First-principles data

When WMoS2Se2 (Pm, monoclinic) is calculated with HSE06@PBE, the computed lowest direct band-gap energy E_dir is 1.913 eV. In experiments on WMoS2Se2 (alloy, P63/mmc), the optical gap is 1.74 eV (nanostructure, UV-Vis absorbance). When CdZnSn2O6 (R3, rhombohedral) ((10-10)-plane biaxial strain: +1.5%, cell clamped out of plane) is calculated with PBE0@PBE, the computed lowest direct band-gap energy E_dir is 3.697 eV. We ran HSE06@PBE on a two-dimensional crystal of MoSeTe (uniaxially strained in-plane by +0.75%, normal to a shortest lattice vector) and found that its computed lowest direct band-gap energy E_dir is 1.693 eV. When SiSe2 (I-42d, tetragonal) is calculated with RPBE, the computed lowest direct band-gap energy E_dir is 2.626 eV. When YInN2 (Pm, monoclinic) is calculated with HSE06, the computed lowest direct band-gap energy E_dir is 2.168 eV. When Sc2InAlN4 (R3m, rhombohedral) (under biaxial strain of +0.5% in the (0001) plane) is calculated with PBEsol, the computed lowest direct band-gap energy E_dir is 1.569 eV. When BN (Fmm2, orthorhombic) (uniaxially strained by +1% along [010]) is calculated with HSE06@PBE, the computed lowest direct band-gap energy E_dir is 5.919 eV. As measured, BN (hexagonal (h-BN), P63/mmc) has a smallest direct gap of 6.4 eV (film, 300 K, photocurrent spectroscopy). When GaAl5P6 (Cm, monoclinic) (uniaxially strained by -0.8% along [010]) is calculated with HSE06@PBE, the computed lowest direct band-gap energy E_dir is 2.470 eV. When wurtzite LiCl (under biaxial strain of -2.4% in the (0001) plane) is calculated with PW91, the computed lowest direct band-gap energy E_dir is 6.164 eV. In experiments on unstrained LiCl (Fm-3m), the band gap is 9.4 eV. We ran RPBE on BaPbTiSnO6 (P42/mmc, tetragonal) and found that its computed lowest direct band-gap energy E_dir is 2.660 eV. We ran HSE06@PBE on orthorhombic NaTaO3 (Pnma, orthorhombic) and found that its computed lowest direct band-gap energy E_dir is 4.512 eV. Experiment gives it a band gap of 4.0 eV (orthorhombic perovskite). When a sheet of Al2BN3 (+2% biaxial strain in its plane) is calculated with HSE06@PBE, the computed lowest direct band-gap energy E_dir is 4.246 eV.